First-principles data

Crystal, Symmetry, System, Functional, Remark, Result, experiment
orthorhombic LiEuPSe4, No. 40, -, HSE06 hybrid DFT, -, calculated band gap 1.75 eV, band gap 2.0 eV
half-Heusler HfCoSb, F-43m, -, PBE+U, -, calculated band gap 1.00 eV, -
tetragonal Ba2TbNbO6, No. 87, -, r²SCANh, -, electronic permittivity 4.27, -
defect chalcopyrite mercury thiogallate, -, -, vdW-DF-cx, -, volume 22.2 Å³ per atom, volume 22.21 Å³/atom (diffraction)
ICl, P21/c, -, GGA-PBE, it relaxed far from the starting structure, volume 49.9 Å³ per atom, volume 35.72 Å³/atom (diffraction)
kotoite (magnesium orthoborate), -, -, r²SCAN0, -, formation energy -2.93 eV per atom, -
hexagonal yttrium orthoaluminate, No. 194, -, r2SCAN meta-GGA, -, cohesive energy 6.76 eV per atom, -
parascandolaite (potassium magnesium fluoride), -, -, BEEF-vdW, -, volume 13.8 Å³ per atom, volume 12.67 Å³/atom (diffraction)
α-lanthanum sulfide, -, -, optB88-vdW, -, lattice constant a 7.605 Å; lattice constant b 4.158 Å; lattice constant c 15.871 Å, "a = 7.66, b = 4.22, c = 15.95 Å (diffraction, on the paper's own axes)"
sillenite Bi12TiO20, -, -, BEEF-vdW, -, lattice constant a 10.413 Å, "a = 10.177 Å (sillenite, single crystal)"
alpha-tin selenide, No. 62, -, DFT-LDA, -, electronic permittivity 26.0, "electronic permittivity 18 (single crystal, along b, 295 K, far-infrared reflectance)"
kesterite copper zinc germanium sulfide, No. 82, -, HSE06+D3, -, calculated band gap 2.16 eV, "band gap 2.11 eV (10 K, optical transmission)"
rhombohedral AgAsSe2, No. 166, -, B3LYP, -, volume 23.1 Å³ per atom, volume 22.54 Å³/atom (diffraction)
tetragonal red lead (Pb3O4), No. 135, -, HSEsol, -, formation energy -1.00 eV per atom, "formation enthalpy -734.7 kJ/mol (tetragonal, 298 K)"
Na2MnGe2Se6, I4/mcm, on the r2SCAN+rVV10 structure, HSE06 hybrid DFT, -, calculated band gap 2.34 eV, "optical gap 1.93 eV (an indirect gap, at an unstated temperature, by UV-vis-NIR spectroscopy)"
rocksalt calcium selenide, -, -, r²SCAN0, -, electronic permittivity 4.68, electronic permittivity 5.1 (rock-salt)
sillenite Bi12GeO20, -, -, optB88-vdW, -, formation energy -1.44 eV per atom, -
orthorhombic calcium magnesium silicide (CaMgSi), No. 62, -, r2SCAN meta-GGA, -, lattice constant a 7.469 Å; lattice constant b 4.422 Å; lattice constant c 8.250 Å, "a = 7.476, b = 4.426, c = 8.301 Å (powder XRD, on the paper's own axes)"
hexagonal PbTaSe2, No. 187, -, r²SCAN+D4, -, volume 24.2 Å³ per atom, volume 23.96 Å³/atom (diffraction)
orthorhombic CsYHgSe3, No. 63, -, MS2, -, volume 31.6 Å³ per atom, "volume 30.65 Å³/atom (153 K, diffraction)"
cubic bismuth orthosilicate (Bi4Si3O12), No. 220, -, vdW-DF-cx, -, isotropic shear modulus 53.7 GPa; isotropic Young's modulus 127 GPa; isotropic Poisson's ratio 0.188; elastic constant C11 146 GPa; elastic constant C12 28.9 GPa; elastic constant C13 28.9 GPa, -
inverse spinel cobalt ferrite, No. 74, -, vdW-DF2, -, bulk modulus 163 GPa, "CoFe2O4 (inverse spinel, Fd-3m): bulk modulus 179.4 GPa (298 K, reciprocal of measured compressibility)"
rhombohedral Sb2Te3, R-3m, -, vdW-DF2, -, volume 38.5 Å³ per atom, volume 31.24 Å³/atom (diffraction)
rock-salt NaF, Fm-3m, -, OFR2, -, longitudinal speed of sound 5.93 km/s; transverse speed of sound 3.52 km/s; Debye temperature 502 K, "longitudinal speed of sound 5.663 km/s (NaCl structure, polycrystal, derived from elastic constants and density, VRH average), transverse speed of sound 3.323 km/s (NaCl structure, polycrystal, derived from elastic constants and density, VRH average), Debye temperature 492 K (NaCl structure, from elastic constants, near 0 K)"